Calculated properties

1. trigonal Ga3AlN4 (space group P3m1, trigonal): HSE06@PBE theoretical E_gap 3.66 eV; vs experimental value: Al0.25Ga0.75N (alloy): optical gap = 4.2 eV (film, nanostructure, 10 K, approximate absorption edge, waveguide layer in GaN quantum dot heterostructure, photoluminescence excitation)
2. wurtzite magnesia (space group P63mc, hexagonal), oxygen-site nitrogen, x_N = 6.25%: hybrid DFT (HSE06) (remark: doubtful) theoretical largest energy gap near the Fermi level 2.609 eV; vs experimental value: undoped MgO (Fm-3m): band gap = 7.8 eV
3. cubic BaSr (space group Pm-3m, cubic): WC theoretical E_gap 0.00 eV
4. tetragonal Zn4Te2SeS (space group P-42m, tetragonal): DFT (PBEsol) theoretical largest energy gap near the Fermi level 0.908 eV, theoretical HOMO-LUMO energy gap ΔEHL 0.908 eV
5. TaAs (space group P-6m2), (11-20) surface, 8.4 Å film: DFT (PBE) work function 4.29 eV
6. monoclinic HgZn3S4 (space group Pm, monoclinic), neutral zinc vacancy (site 3 of 3), +2% biaxial epitaxial strain on (010), i.e. {11-20} of the hexagonal parent, 32-atom simulation cell: DFT (PBEsol) average displacement of first-nearest-neighbor atoms away from the defect site -0.013 Å, maximum change in position of a host atom 0.165 Å
7. tetragonal La2Co2O3Se2(100) (space group I4/mmm, tetragonal), 6.0 Å thick film: HSEsol (remark: not the ground state) net spin moment 0.52 μ_B/atom
8. monoclinic VWO5 (space group Pm, monoclinic): HSE03 net spin moment 0.13 μ_B/atom
9. monoclinic Zn4S3Se(010) (space group Cm, monoclinic), 9.6 Å thick film: DFT (PBEsol) conduction band minimum below the vacuum level 3.59 eV
10. trigonal WMo3Se2Te6 (space group P3m1, trigonal), selenium-site arsenic (next to 3 W), 1 in every 6 substituted: MACE-MPA-0 (machine-learned potential) (remark: doubtful: it includes the strain energy of another functional's geometry) substitution energy 1.20 eV
11. AlSb (space group F-43m), neutral Sb vacancy, 32-atom cell, Sb-rich: DFT (PBE) formation energy 3.72 eV
12. trigonal Mg2CdZn3O6(10-10) (space group P31m, trigonal), 14.9 Å thick film: DFT (PBEsol) ionization energy 5.74 eV
13. K2TaNbO6 (space group Fm-3m), Ba substituting for K, 1 in 8: DFT (PBEsol) (remark: doubtful: two programs disagree under PBEsol) substitution energy -2.48 eV
14. Zn2Al3 (space group P-1): MACE-MPA-0 (machine-learned potential) (remark: doubtful) atomic volume 16.1 Å^3/atom
15. rhombohedral InGaSSe (space group R3m, rhombohedral), 2D form, 2 layers thick: PBE+D3 theoretical E_gap 1.17 eV
16. wurtzite-derived zinc silicon nitride: HSE06@PBE theoretical direct gap Eg,dir 5.199 eV
17. rhombohedral In2Ga2As3Sb(11-20) (space group R3m, rhombohedral), 4.2 Å thick film: DFT (PBEsol) surface energy per unit area 0.45 J m⁻²
18. Mg4SiGe (space group R-3m), (11-20) surface, 6.7 Å film: DFT (PBEsol) surface energy per unit area 0.92 J m⁻²
19. orthorhombic Mg3CdF8 (space group Pmmm, orthorhombic), neutral interstitial hydrogen, 36-atom supercell: DFT (PBEsol) (remark: doubtful) total magnetization of the cell 0.333 μB, maximum spin magnetic moment on a single atom 0.074 μB
20. BaMn2As2 (space group I4/mmm), (101) surface, 3.7 Å film: DFT (PBE) (remark: not the ground state) work function 3.71 eV
21. tetragonal calcium molybdate(001) (space group I41/a, tetragonal), 5.5 Å thick film: hybrid DFT (HSE06) conduction band minimum below the vacuum level 3.19 eV
22. trigonal InGaSe2 (space group P-3m1, trigonal), 2D form, 1-layer: HSE06@PBE (remark: doubtful) ionization energy 6.49 eV
23. triclinic Pb3CdSeSTe2 (space group P1, triclinic): DFT (r2SCAN) volumetric mass density 7.700 g/cm3, nearest-neighbor distance averaged over all atoms 3.026 Å, unit cell dimension a 7.596 Å, unit cell dimension b 7.597 Å, unit-cell parameter c 14.47 Å, average bond length from Se to its 6 closest atoms 3.082 Å
24. tetragonal YScN2(110) (space group P4/mmm, tetragonal), 7.1 Å thick film: DFT (PBEsol) (remark: doubtful: the gap is so narrow that the bands may be crossed or inverted) theoretical E_gap 0.11 eV
25. rhombohedral CdCoO2(10-10) (space group R-3m, rhombohedral), 5.3 Å thick film: DFT (PBEsol) D(E) averaged from about 0.2 eV below to about 0.2 eV above EF 0.573 states/eV per atom, spin polarization around the Fermi energy -77.19 %, maximum spin magnetic moment on a single atom 2.388 μB
26. 4H-cadmium(II) iodide (space group P63mc, hexagonal), 2D form, 3 layers thick: PBEsol+D3(BJ) harmonic mean of the directional hole effective masses 0.612 m_0
27. rhombohedral LaNbN2Cl2 (space group R3m, rhombohedral), 2D form, 1-layer: PBE+D3(BJ) heat of formation -1.51 eV/atom
28. PbBi2TiO6 (space group R3), neutral Li interstitial, 30-atom cell: vdW-DF-C09 theoretical largest energy gap near the Fermi level 0.857 eV, theoretical HOMO-LUMO energy gap ΔEHL 0.124 eV
29. orthorhombic ScInN2 (space group Pmmn, orthorhombic): GW (G0W0 from PBE) theoretical E_gap 2.62 eV
30. HfZrSi2O8 (space group I-4): DFT (PBEsol) (remark: doubtful: it includes the strain energy of another functional's geometry) heat of formation -3.22 eV/atom
31. monoclinic HfZrS4 (space group P2/m, monoclinic), 2D form, 1-layer: MACE-MPA-0+D3(BJ) (machine-learned potential) heat of formation -1.57 eV/atom
32. cubic Cs2CdHgCl6 (space group Fm-3m, cubic): DFT (LDA) highest phonon frequency at q = 0 for the cell used in the calculation 308.1 cm-1